First-principles data

Task: estimate the AM05 result for TaNbO5 (C2/m) (-3.6% uniaxial strain along [010]).
Answer: theoretical bandgap energy 2.0 eV

Task: estimate the DFT-PBE result for ordered Sn0.2Si0.8C (I-4m2) (+1.5% biaxial strain in the (100) plane, other dimensions held).
Answer: CBM effective mass 0.30 m_0

Q: What does DFT (LDA) give for CsN3 (P4/mmm)?
A: The elastic stiffness constant C44 is -0.34 GPa.

Q: What does r2SCAN+D3(BJ) give for MgSnO2 (Pmm2) (Pmm2 order with 75% unlike pairs)?
A: The formation energy is -1.9 eV per atom.

Task: estimate the GFN1-xTB (tight binding) result for Sn2GeSi5 (Cmm2) (remark: without LO-TO splitting).
Answer: highest phonon wavenumber at q = 0 (without LO–TO splitting) 467 cm-1

Experimentally, unstrained Na3PS4 (P-421c) has a band gap of 4.05 eV (powder, UV-vis diffuse reflectance).
Q: What does HSE06@PBE give for c-Na3PS4 (+4.5% uniaxial strain along [111])?
A: The theoretical direct gap Eg,dir is 3.260 eV.

Task: estimate the PET-OMat-S (machine-learned potential) result for AuAg4In3 (P-6m2).
Answer: volume 21 Å^3/atom

Q: What does DFT-PBEsol give for ordered Hf0.5Zr0.5TaW (Pmma)?
A: The volume is 19 Å^3/atom.

Task: estimate the MACE-MPA-0 (machine-learned potential) result for NbMoN2 (P-6m2).
Answer: volume 10 Å^3/atom

Q: What does MACE-MPA-0 (machine-learned potential) give for ordered MgS0.5Te0.5 (R3m)?
A: The bulk modulus K is 46 GPa.

Measurements on BaTiO3 (Pm-3m) find a band gap of 3.41 eV (thermal gap from high-temperature equilibrium conductivity (above 600 C), conductivity minimum vs PO2).
Task: estimate the GW (G0W0 from PBE) result for cubic BaTiO3 (Pm-3m).
Answer: theoretical bandgap energy 3.0 eV

Q: What does DFT-HSE06 give for MoReS3Se (P3m1)?
A: The theoretical bandgap energy is 0.0 eV.

Task: estimate the DFT-PBE result for Ba2SiVS6 (P-3m1).
Answer: N(E) within ~0.2 eV of EF 0.398 states/eV per atom

When NiSi (Pnma) is measured, the volume is 12.10 Å³/atom (diffraction).
Task: estimate the DFT-r2SCAN result for B31 NiSi.
Answer: volume 12 Å^3/atom

As measured, TaS2 (Fmm2) has a volume of 35.06 Å³/atom (diffraction).
Q: What does DFT (LDA) give for TaS2 (Pa-3)?
A: The volume is 18 Å^3/atom.

Q: What does GFN1-xTB (tight binding) give for HfSi2N4 (R3m) (-2% biaxial strain in the (11-20) plane)?
A: The volume is 10 Å^3/atom.

Measurements on Fe (Im-3m) find a bulk modulus of 170 GPa (293 K).
Q: What does DFT-r2SCAN give for bcc Fe?
A: The bulk modulus K is 182 GPa.

Q: What does DFT-r2SCAN give for beta-tin Ge (I41/amd)?
A: The N(E) within ~0.2 eV of EF is 0.367 states/eV per atom and the mean magnitude of the group velocity on the Fermi surface is 14.25 10⁵ m/s.

Q: What does DFT-PBE give for GaNbO4 (Pmc2_1) (+2.25% shear strain between [100] and [010]) (remark: doubtful)?
A: The CBM effective mass is 2.33 m_0.

When unstrained Si3N4 (P31c) is measured, the optical gap is 5.6 eV (powder, diffuse reflectance edge).
Task: estimate the GFN1-xTB (tight binding) result for α-Si3N4 (P31c) (+0.8% uniaxial strain along [11-20]).
Answer: theoretical bandgap energy 5.0 eV

Q: What does DFT-PBEsol give for Sr2HfNbO6 (P4/mmm) (on the lattice of Ba2HfNbO6)?
A: The bulk modulus K is 151 GPa.

As measured, unstrained TiO2 (rutile, P42/mnm) has a smallest direct gap of 3.2 eV.
Q: What does DFT-PBEsol give for rutile TiO2 (P4_2/mnm) (-1% uniaxial strain along [001])?
A: The theoretical direct gap Eg,dir is 1.853 eV.

Q: What does DFT-PBEsol give for a sheet of AlTaSe2Te2 (-3% uniaxial strain along a shortest lattice vector)?
A: The lateral strain ε_lat (in-plane) is 0.674 %.

Q: What does HSE06@PBE give for CsGaS2-mC16 (-0.5% uniaxial strain along [010])?
A: The theoretical direct gap Eg,dir is 4.047 eV.

Task: estimate the DFT-PBEsol result for CsRbSiBrI5 (Imm2) (+1.6% biaxial strain in the (001) plane).
Answer: energy relative to the unstrained structure 0.778 meV/atom and avg. in-plane stress (+ = tension) 0.209 GPa

Q: What does DFT-r2SCAN give for AlP (F-43m) (on the lattice of AlAs)?
A: The Hill-averaged shear modulus GH is 48.57 GPa, the Young's modulus (Voigt–Reuss–Hill average) is 113.0 GPa, the elastic stiffness constant C11 is 104.3 GPa, the elastic stiffness constant C12 is 31.56 GPa and the elastic stiffness constant C44 is 58.95 GPa.

Q: What does PBE+D3(BJ) give for Na2BiSbO6 (R3) (-0.5% biaxial strain in the (0001) plane) (remark: doubtful)?
A: The reciprocal of the direction-averaged inverse hole effective mass is 6.094 m_0.

Task: estimate the DFT-PBE result for ordered KMg0.5Hg0.5Br3 (P4/mmm) (at 4.5 GPa).
Answer: volume 30 Å^3/atom

In the lab, MgSiO3 (perovskite, Pnma) shows a shear modulus of 177 GPa (298 K, Brillouin scattering). In the lab, MgSiO3 (phase not stated) shows a Young's modulus of 90 GPa (ceramic).
Task: estimate the MACE-MPA-0 (machine-learned potential) result for MgSiO3 (R3c).
Answer: Hill-averaged shear modulus GH 133.8 GPa, Young's modulus (Voigt–Reuss–Hill average) 332.7 GPa, elastic stiffness constant C11 447.0 GPa, elastic stiffness constant C12 151.6 GPa, elastic stiffness constant C13 99.78 GPa and elastic stiffness constant C33 367.5 GPa

Task: estimate the DFT-r2SCAN result for WC-type MoN (P-6m2).
Answer: N(E) within ~0.2 eV of EF 0.537 states/eV per atom and mean magnitude of the group velocity on the Fermi surface 6.391 10⁵ m/s

Task: estimate the DFT-PBE result for RbSrLaWO6 (F-43m).
Answer: lowest zone-center optical phonon frequency (negative if imaginary) -156.5 cm-1, average high-frequency dielectric constant 4.589, isotropically averaged refractive index n(λ → ∞) 2.142 and refractive index difference ne − no 0.000

Task: estimate the DFT-PBEsol result for Li2TaNbO6 (Amm2) (+1.5% biaxial strain in the (100) plane, other dimensions held).
Answer: theoretical direct gap Eg,dir 3.466 eV